Calculated properties

With DFT-r2SCAN, we obtain for Ni3Ga2Al (space group P-3m1) (remark: metallic, and in good metals electrons carry most of the heat) an electronic thermal conductivity by Wiedemann Franz at 300 K of 86 W/(m K), a bulk over shear modulus of 2.92, a longitudinal sound speed of 5.68 km/s, a transverse sound speed of 2.75 km/s, a mean sound speed of 3.10 km/s, a Debye temperature of 404 K and a minimum lattice thermal conductivity of 1.2 W/(m K).
Calculations on CoDyC2 (space group Amm2, No. 38) with DFT-r2SCAN (remark: metallic, and in good metals electrons carry most of the heat) yield an electronic thermal conductivity by Wiedemann Franz at 300 K of 13 W/(m K), a bulk over shear modulus of 1.75, a longitudinal sound speed of 6.13 km/s, a transverse sound speed of 3.49 km/s, a mean sound speed of 3.88 km/s, a Debye temperature of 507 K and a minimum lattice thermal conductivity of 1.4 W/(m K).
Calculations on Zn3Ag2Ca (space group P6/mmm, No. 191) with DFT-r2SCAN (remark: metallic, and in good metals electrons carry most of the heat) yield an electronic thermal conductivity by Wiedemann Franz at 300 K of 58 W/(m K), a bulk over shear modulus of 2.35, a longitudinal sound speed of 4.19 km/s, a transverse sound speed of 2.18 km/s, a mean sound speed of 2.44 km/s, a Debye temperature of 275 K and a minimum lattice thermal conductivity of 0.68 W/(m K).
Calculations on Rh2ErSi2 (space group I4/mmm, No. 139) with DFT-r2SCAN (remark: metallic, and in good metals electrons carry most of the heat) yield an electronic thermal conductivity by Wiedemann Franz at 300 K of 40 W/(m K), a bulk over shear modulus of 1.78, a longitudinal sound speed of 5.79 km/s, a transverse sound speed of 3.29 km/s, a mean sound speed of 3.65 km/s, a Debye temperature of 432 K and a minimum lattice thermal conductivity of 1.1 W/(m K).
With DFT-r2SCAN, we obtain for SnPt2Y (space group P63/mmc, No. 194) (remark: metallic, and in good metals electrons carry most of the heat) an electronic thermal conductivity by Wiedemann Franz at 300 K of 43 W/(m K), a bulk over shear modulus of 2.61, a longitudinal sound speed of 4.16 km/s, a transverse sound speed of 2.10 km/s, a mean sound speed of 2.35 km/s, a Debye temperature of 257 K and a minimum lattice thermal conductivity of 0.63 W/(m K).
Calculations on LaIrSi-type PtBaAs with r2SCAN+rVV10 (remark: metallic, and in good metals electrons carry most of the heat) yield an electronic thermal conductivity by Wiedemann Franz at 300 K (PBEsol) of 4.9 W/(m K), a bulk over shear modulus of 3.24, a longitudinal sound speed of 3.58 km/s, a transverse sound speed of 1.67 km/s, a mean sound speed of 1.88 km/s, a Debye temperature of 191 K and a minimum lattice thermal conductivity of 0.45 W/(m K). In the lab, PtBaAs (P63/mmc) shows a Debye temperature of 213 K (calorimetric, low-temperature specific heat).
With DFT-r2SCAN, we obtain for RhV2C (space group R-3m, No. 166) (remark: metallic, and in good metals electrons carry most of the heat) an electronic thermal conductivity by Wiedemann Franz at 300 K of 29 W/(m K), a bulk over shear modulus of 2.26, a longitudinal sound speed of 7.18 km/s, a transverse sound speed of 3.79 km/s, a mean sound speed of 4.23 km/s, a Debye temperature of 560 K and a minimum lattice thermal conductivity of 1.6 W/(m K).
With DFT-r2SCAN, we obtain for W4V5 (space group P-3m1, No. 164) (remark: metallic, and in good metals electrons carry most of the heat) an electronic thermal conductivity by Wiedemann Franz at 300 K of 59 W/(m K), a bulk over shear modulus of 5.31, a longitudinal sound speed of 4.91 km/s, a transverse sound speed of 1.91 km/s, a mean sound speed of 2.16 km/s, a Debye temperature of 265 K and a minimum lattice thermal conductivity of 0.82 W/(m K).
Calculations on Ga3NiSr (space group I4mm, No. 107) with DFT-r2SCAN (remark: metallic, and in good metals electrons carry most of the heat) yield an electronic thermal conductivity by Wiedemann Franz at 300 K of 39 W/(m K), a bulk over shear modulus of 1.94, a longitudinal sound speed of 4.44 km/s, a transverse sound speed of 2.45 km/s, a mean sound speed of 2.73 km/s, a Debye temperature of 304 K and a minimum lattice thermal conductivity of 0.73 W/(m K).
Calculations on Zr4C2TeSe (space group P-6m2, No. 187) with DFT-r2SCAN (remark: metallic, and in good metals electrons carry most of the heat) yield an electronic thermal conductivity by Wiedemann Franz at 300 K of 38 W/(m K), a bulk over shear modulus of 1.45, a longitudinal sound speed of 6.36 km/s, a transverse sound speed of 3.81 km/s, a mean sound speed of 4.21 km/s, a Debye temperature of 484 K and a minimum lattice thermal conductivity of 1.2 W/(m K).
Calculations on V5RuGe2 (space group P-4m2) with DFT-r2SCAN (remark: metallic, and in good metals electrons carry most of the heat) yield an electronic thermal conductivity by Wiedemann Franz at 300 K of 10 W/(m K), a bulk over shear modulus of 1.78, a longitudinal sound speed of 6.94 km/s, a transverse sound speed of 3.93 km/s, a mean sound speed of 4.37 km/s, a Debye temperature of 551 K and a minimum lattice thermal conductivity of 1.5 W/(m K).
With DFT-r2SCAN, we obtain for MnRhAs (space group P-62m) (remark: metallic, and in good metals electrons carry most of the heat) an electronic thermal conductivity by Wiedemann Franz at 300 K (PBEsol) of 4.6 W/(m K), a bulk over shear modulus of 2.80, a longitudinal sound speed of 5.02 km/s, a transverse sound speed of 2.47 km/s, a mean sound speed of 2.77 km/s, a Debye temperature of 335 K and a minimum lattice thermal conductivity of 0.91 W/(m K).
With DFT-r2SCAN, we obtain for Al3Zr5C (space group P63/mcm, No. 193) (remark: metallic, and in good metals electrons carry most of the heat) an electronic thermal conductivity by Wiedemann Franz at 300 K of 7.1 W/(m K), a bulk over shear modulus of 1.59, a longitudinal sound speed of 6.09 km/s, a transverse sound speed of 3.56 km/s, a mean sound speed of 3.95 km/s, a Debye temperature of 442 K and a minimum lattice thermal conductivity of 1.0 W/(m K).
Calculations on Cu5Zr (space group F-43m, No. 216) with DFT-r2SCAN (remark: metallic, and in good metals electrons carry most of the heat) yield an electronic thermal conductivity by Wiedemann Franz at 300 K of 23 W/(m K), a bulk over shear modulus of 2.37, a longitudinal sound speed of 5.33 km/s, a transverse sound speed of 2.77 km/s, a mean sound speed of 3.10 km/s, a Debye temperature of 390 K and a minimum lattice thermal conductivity of 1.1 W/(m K).
Calculations on InSr3 (space group P4/mmm, No. 123) with DFT-r2SCAN (remark: metallic, and in good metals electrons carry most of the heat) yield an electronic thermal conductivity by Wiedemann Franz at 300 K of 23 W/(m K), a bulk over shear modulus of 1.52, a longitudinal sound speed of 3.10 km/s, a transverse sound speed of 1.84 km/s, a mean sound speed of 2.03 km/s, a Debye temperature of 171 K and a minimum lattice thermal conductivity of 0.30 W/(m K).
Calculations on Cu4CaP2 (space group P42/mnm, No. 136) with DFT-r2SCAN (remark: metallic, and in good metals electrons carry most of the heat) yield an electronic thermal conductivity by Wiedemann Franz at 300 K of 43 W/(m K), a bulk over shear modulus of 1.87, a longitudinal sound speed of 5.75 km/s, a transverse sound speed of 3.21 km/s, a mean sound speed of 3.58 km/s, a Debye temperature of 440 K and a minimum lattice thermal conductivity of 1.2 W/(m K).